Calculated properties

1. cubic Cd3PbSe4 [Pm-3m]: HSE06 hybrid DFT computed band gap 0.00 eV
2. rhombohedral Au8In3Sn [R3m]: HSE06 hybrid DFT computed band gap 0.00 eV
3. monoclinic Hg2Mg2S3Te [Cm]: HSE06 hybrid DFT computed band gap 1.12 eV
4. orthorhombic Mg2SeS [Pmc21]: evGW0@r²SCAN computed band gap 5.00 eV
5. Pb2SSe [R3m]: DFT-LDA computed band gap 0.37 eV [experiment: PbS0.5Se0.5 (alloy, Fm-3m): band gap 0.33 eV (300 K)]
6. monoclinic V10NbW [C2/m], Immm site ordering: HSEsol computed band gap 0.00 eV
7. orthorhombic VNiAs [Pnma]: HSE06 hybrid DFT computed band gap 0.00 eV
8. tetragonal Zr4WC4 [I4/m]: HSE06 hybrid DFT computed band gap 0.00 eV
9. tetragonal SrAg6As2 [P4/mmm], under 12 GPa: AM05 computed band gap 0.00 eV
10. cubic SnGe5N8 [F-43m]: DD-PBE0 computed band gap 3.10 eV
11. rhombohedral Ta2W3 [R-3m], -4.5% strain along [0001], no Poisson relaxation: DFT (PBEsol) computed band gap 0.00 eV
12. cubic Cs2SiF6 [Fm-3m], using the Cs2RuF6 cell parameters: LAK computed band gap 7.63 eV
13. trigonal Ta2Sn3S10 [P-3m1], using the Ta2Sn3Se10 cell parameters: r²SCAN+rVV10 computed band gap 0.00 eV
14. trigonal CaZrSeO6 [P312], +1.6% biaxial strain parallel to (11-20): M06 computed band gap 4.67 eV
15. orthorhombic MoNi3 [Pmmm]: LDA (VWN) computed band gap 0.00 eV
16. orthorhombic VFeIrNi [Pmmm], under biaxial strain of +1% in the (001) plane, other dimensions fixed: DFT-LDA (remark: doubtful) computed band gap 0.00 eV